First-principles data

According to r²SCAN+rVV10, TaPd2 (Immm) has a volume of 15 Å3/atom. In experiments on it, the volume is 15.36 Å³/atom (diffraction). At the DFT (r2SCAN) level, ZrInN2 (P4/nmm) (superlattice, 2/2 stacking) shows a room-temperature resistivity of 36 micro-ohm cm. At the HSE06@PBE level, rock-salt PbSe (Fm-3m) shows a theoretical Eg^dir of 0.564 eV. As measured, it has a smallest direct gap of 0.29 eV (rocksalt, 300 K, direct). According to GFN1-xTB (tight binding), NaCl-type CuBr has a volume of 20 Å3/atom. As measured, CuBr (F-43m) has a volume of 23.09 Å³/atom (diffraction). At the DFT (PBEsol) level, hcp Li (P63/mmc) (-1.5% uniaxial strain along [0001]) shows a volume of 20 Å3/atom. Measurements on unstrained Li (P63/mmc) find a volume of 21.34 Å³/atom (78 K, diffraction). At the DFT (r2SCAN) level, rutile-type RhO2 (biaxially strained by -4.5% in the (110) plane, cell otherwise fixed) shows a mean density of states in a window of roughly ±0.2 eV centred on EF of 0.519 states/eV per atom, a Drude plasma energy ħω_p averaged over directions of 3.873 eV, a product of resistivity and electron mean free path, averaged over directions of 11.02 10⁻¹⁶ Ω m², an E_strained − E_unstrained of 108.1 meV per atom and a mean biaxial stress (tension positive) of -41.97 GPa. At the DFT (PBEsol) level, Al2PAs (P3m1) ((0001) in-plane biaxial strain of +1.2%) shows a volume of 22 Å3/atom. At the MACE-MPA-0 (machine-learned potential) level, MgZnO2 (P3m1) ((0001) in-plane biaxial strain of -0.75%) shows an E_strained − E_unstrained of 0.916 meV per atom and a mean biaxial stress (tension positive) of -1.613 GPa.